Calculated properties

Calculations on monoclinic HfTiN2 (space group P2/m, #10) with PBEsol yield a formation energy from the elements of -1.95 eV/atom.
With PBEsol, we obtain for a (010)-oriented surface of monoclinic Al6As2PSb3 (space group Cm, #8) (d_slab = 12.5 Å) a γ_surf of 0.62 J/m2.
Calculations on hexagonal InAlO3 (space group P6_3/mmc, #194) with PBEsol yield a mean atomic volume of 10.9 Å3/atom.
Calculations on monoclinic Ge3Si7C2 (space group Cm, #8) with PET-OMat-S (machine-learned potential) yield a formation energy from the elements of 0.22 eV/atom.
Calculations on a 2D form of monoclinic As4P3I3 (space group Cm, #8) (layer number N = 1) with PBE+D3(BJ) yield a formation energy from the elements of 0.01 eV/atom.
With PBEsol, we obtain for cubic Li2AuGa (space group F-43m, #216) a lattice parameter a of 6.172 Å. Measurements on it find a = 6.188 Å.
Calculations on a sheet of Ta2TeS3 with revPBE (remark: doubtful) yield a N(E) within ~0.4 eV of E_F of 0.621 states/eV per atom.
Calculations on a (11-20)-oriented surface of rhombohedral Zn2SSe (space group R3m, #160) (d_slab = 5.8 Å) with LDA (remark: doubtful: it includes the strain energy of another functional's geometry) yield a γ_surf of 0.60 J/m2.
With r²SCAN+rVV10, we obtain for a (110)-oriented surface of tetragonal Ru2ZnGe (space group P4/mmm, #123) (d_slab = 8.4 Å) a N(E) within ~0.2 eV of E_F of 1.183 states/eV per atom.
Calculations on a (11-20)-oriented surface of hexagonal Re3N (space group P-6m2, #187) (d_slab = 5.6 Å) with r2SCAN yield a γ_surf of 3.78 J/m2.
Calculations on a 2D form of monoclinic BiSb3Te6 (space group Cm, #8) (layer number N = 1) with PBE+D3 yield a hole effective mass (harmonic mean over directions) of 0.246 m_0.
With MACE-MPA-0+D3(BJ) (machine-learned potential), we obtain for a 2D form of monoclinic In3GaSe4 (space group Pm, #6) (layer number N = 1) an energy of cleavage of 0.27 J/m2.
With r2SCAN, we obtain for a (11-20)-oriented surface of hexagonal AlCu (space group P-6m2, #187) (d_slab = 6.9 Å) a computed E_gap of 0.00 eV. Measurements on bulk AlCu (body-centered orthorhombic) find a band gap of 0 eV (metallic, no gap).
Calculations on an O_N center (next to 1 Al and 3 In) in trigonal InAlN2 (space group P3m1, #156) (doped with 5.56% oxygen, biaxially strained by +1% in the ordered crystal's own (0001) plane) with PBEsol yield a lattice parameter a of 3.340 Å, a unit cell dimension c of 5.436 Å, an average distance from the dopant site to its 4 nearest neighbors of 2.094 Å and a ΔV_atom/V_atom of 0.534 %.
Calculations on orthorhombic Cd2HgF6 (space group Immm, #71) with PBEsol yield a conduction-band effective mass of 0.35 m_0.
With SevenNet-0 (machine-learned potential), we obtain for tetragonal LaFe2Si2 (space group I4/mmm, #139) a formation energy from the elements of -0.66 eV/atom.
Calculations on a neutral S-on-Se antisite (site 3 of 3) in Cd2Zn2SSe3 (space group Pm) (32-atom cell) with r2SCAN yield a mean outward relaxation of the nearest neighbours around the defect of -0.089 Å and a maximum displacement of a host atom from its unrelaxed position of 0.092 Å.
With r²SCAN+rVV10, we obtain for a sheet of SnPtSe4 (space group P2/m) (2 layers) a mean nearest-neighbour distance of 2.552 Å, a thickness t measured between outermost atomic centres of 8.831 Å and an average layer-to-layer distance of 5.825 Å.
With r2SCAN, we obtain for trigonal PbGe11 (space group P3m1, #156) (remark: doubtful) a N(E) within ~0.4 eV of E_F of 0.084 states/eV per atom.
Calculations on Bi substituting for Se (site 2 of 3) in Cd4SSe3 (space group P3m1) (1 in 12) with r2SCAN (remark: doubtful: the moment doesn't fit the electron count, so bands are partly filled on this k-mesh) yield a net spin magnetic moment per cell of 0.782 Bohr magnetons and a maximum atom-resolved spin moment of 0.243 Bohr magnetons.
With PBE, we obtain for trigonal CaBe2CS (space group P3m1, #156) an elastic modulus C13 of 40.14 GPa, an elastic modulus C33 of 199.6 GPa and an elastic modulus C44 of 60.70 GPa.
Calculations on a (110)-oriented surface of rock-salt CsCl (space group Fm-3m, #225) (d_slab = 9.8 Å) with LDA yield a computed smallest direct gap of 4.176 eV. When bulk CsCl (CsCl type, Pm-3m) is measured, the band gap is 8.3 eV (mostly low-temperature values).
With PBEsol, we obtain for a 2D form of InBr a lattice parameter a of 4.479 Å, a mean nearest-neighbour distance of 2.960 Å, a thickness t measured between outermost atomic centres of 3.493 Å and a mean nearest-neighbour (NN) distance of bromine for a coordination number of 5 of 3.162 Å.
With r2SCAN, we obtain for InSb2Ga6Al3P12 (space group C2) a N(E) within ~0.4 eV of E_F of 0.117 states/eV per atom.
Calculations on a (001)-oriented surface of cubic Ti2C (d_slab = 6.5 Å) with PBEsol (remark: doubtful: it includes the strain energy of another functional's geometry) yield a γ_surf of 2.15 J/m2.
Calculations on a (010)-oriented surface of orthorhombic Ga3PSb2 (space group Imm2, #44) (d_slab = 12.7 Å) with PET-OMat-S (machine-learned potential) yield a γ_surf of 0.44 J/m2.
With r²SCAN+D3(BJ), we obtain for a 2D form of monoclinic CdHgCl4 (space group C2/m, #12) (2-layer slab) a conduction band minimum below the vacuum level of 4.99 eV.
Calculations on N substituting for C (5-fold site) in InAl3C3 (space group P-6m2) (8.33% N) with LDA yield a lattice parameter a of 3.362 Å, a unit cell dimension c of 9.370 Å, an average distance from the dopant site to its 5 nearest neighbors of 2.045 Å and a ΔV_atom/V_atom of -1.154 %.
Calculations on a Sn_P center in tetragonal MoPO5 (space group P4/n, #85) (1 out of 4) with PBEsol yield a lattice parameter a of 6.288 Å, a unit cell dimension c of 4.242 Å, an average distance from the dopant site to its 4 nearest neighbors of 1.931 Å and a ΔV_atom/V_atom of 3.365 %.
Calculations on rhombohedral CaMg (space group R-3m, #166) with MEAM (force field) yield a mean atomic volume of 31.9 Å3/atom.
With GFN1-xTB (tight binding), we obtain for a Sb_Ge center (site 1 of 5) in monoclinic Ge5Si3C2 (space group Cm, #8) (20% Sb doping) a N(E) within ~0.4 eV of E_F of 0.210 states/eV per atom.
Calculations on Sb substituting for As (site 2 of 2) in Ta4As3P (space group C2) (1 in 12) with r2SCAN yield a lattice parameter a of 4.850 Å, a lattice parameter b of 11.68 Å, a unit cell dimension c of 4.850 Å, an average distance from the dopant site to its 6 nearest neighbors of 2.708 Å and a ΔV_atom/V_atom of 1.378 %.